Computed values

Formula  Symmetry  experimental value  Method  Result
Rb3MnRh2Sn4O14  P-1  -  HSE06  theoretical least direct gap 3.12 eV
Pa2Pb2O7  Fd-3m, #227  -  HSE06  theoretical least direct gap 2.75 eV
Sr3SbBr3  Pmma  -  HSE06  theoretical least direct gap 1.99 eV
cubic TiPbO3  Pm-3m, #221  -  HSE06  theoretical least direct gap 2.73 eV; theoretical band gap with spin-orbit coupling 2.68 eV
Ag2CsI3  P-4m2, #115  -  HSE06  theoretical least direct gap 3.07 eV; theoretical band gap with spin-orbit coupling 2.83 eV
ZnHgGeS4  I-4, #82  -  HSE06+D3  theoretical least direct gap 2.92 eV; theoretical band gap with spin-orbit coupling 2.89 eV; density 4.99 g/cm³; energy above competing phases 9 meV/atom
SrB2S4  Cccm, #66  -  HSE06  theoretical least direct gap 3.49 eV; theoretical band gap with spin-orbit coupling 3.46 eV
Na2Ge2O3  I2_13, #199  -  PBE0  theoretical least direct gap 2.61 eV; density 3.85 g/cm³; energy above competing phases 134 meV/atom
Bi2CaO6  P-31m, #162  -  HSEsol  theoretical least direct gap 3.16 eV; theoretical band gap with spin-orbit coupling 2.93 eV; density 7.15 g/cm³; energy above competing phases 34 meV/atom
perovskite TiYO3  -  band gap = 0.6 eV (single crystal, 4 K, absorption onset)  HSE06  theoretical least direct gap 2.15 eV
LaSrPTe  P4/nmm, #129  -  HSE06+D3  theoretical least direct gap 0.64 eV; density 5.25 g/cm³; energy above competing phases 104 meV/atom
Ta2O5  Fm-3m  Ta2O5 (Amm2): band gap = 4.0 eV (powder, diffuse reflectance); Ta2O5 (phase not stated): band gap = 4.2 eV (300 K); Ta2O5 (rhombic): density = 8.2 g/cm³  HSE06  theoretical least direct gap 4.76 eV; theoretical band gap with spin-orbit coupling 4.70 eV; density 6.54 g/cm³; energy above competing phases 12 meV/atom
TiTaVCo3Ge2Bi  Cm, #8  -  HSE06  theoretical least direct gap 1.62 eV
PdSr3O4  Pmm2, #25  -  HSE06  theoretical least direct gap 2.29 eV; theoretical band gap with spin-orbit coupling 1.93 eV
Ba2PbO6S  Cmc2_1, #36  -  HSE06  theoretical least direct gap 3.93 eV
Ag2SrGeSe4  I222, #23  -  HSE06  theoretical least direct gap 0.76 eV
CsGe2SiAsP2  C2/m, #12  -  HSE06  theoretical least direct gap 1.74 eV
SiSe2  I41/a  SiSe2 (phase not stated): band gap = 2.4 eV  HSE06  theoretical least direct gap 3.49 eV; theoretical band gap with spin-orbit coupling 3.31 eV
LiCsTe  P4/nmm, #129  -  HSE06  theoretical least direct gap 3.08 eV
Zr2N2Po  C2/c, #15  -  HSE06  theoretical least direct gap 1.02 eV; theoretical band gap with spin-orbit coupling 0.55 eV
tetragonal NbKO3  -  -  HSE06  theoretical least direct gap 3.83 eV
Ta2BaSe4  Pbcm, #57  -  HSE06  theoretical least direct gap 1.04 eV; theoretical band gap with spin-orbit coupling 0.79 eV
chalcopyrite ZnGeAs2  -  band gap = 1.15 eV (chalcopyrite, at Γ), density = 5.32 g/cm³ (chalcopyrite)  HSE06  theoretical least direct gap 0.98 eV; density 5.25 g/cm³; energy above competing phases -55 meV/atom
GeTeO4  P2_1/m, #11  -  HSE06  theoretical least direct gap 5.16 eV; theoretical band gap with spin-orbit coupling 4.94 eV; density 4.58 g/cm³; energy above competing phases 56 meV/atom
YSbI6  R3  -  HSE06  theoretical least direct gap 3.29 eV; theoretical band gap with spin-orbit coupling 2.82 eV
Cu2SO4  Fddd, #70  -  HSE06  theoretical least direct gap 3.13 eV
BiO2  C2/c, #15  optical gap = 2.0 eV (monoclinic, powder, UV-Vis diffuse reflectance), band gap = 2.0 eV (powder)  HSE06  theoretical least direct gap 2.42 eV; theoretical band gap with spin-orbit coupling 2.34 eV
Mo6SnMg3O16  R-3m, #166  -  HSE06  theoretical least direct gap 2.24 eV
AlSr3N3  C2/m, #12  -  HSE06  theoretical least direct gap 2.58 eV; theoretical band gap with spin-orbit coupling 2.35 eV
Ga3Al5O12  Cm  -  HSE06  theoretical least direct gap 5.51 eV; theoretical band gap with spin-orbit coupling 5.40 eV
Y3Cu3Sb4  I-43d  -  HSE06  theoretical least direct gap 0.69 eV; theoretical band gap with spin-orbit coupling 0.50 eV
Ca2SrBaF8  I4/mmm, #139  -  HSE06  theoretical least direct gap 8.83 eV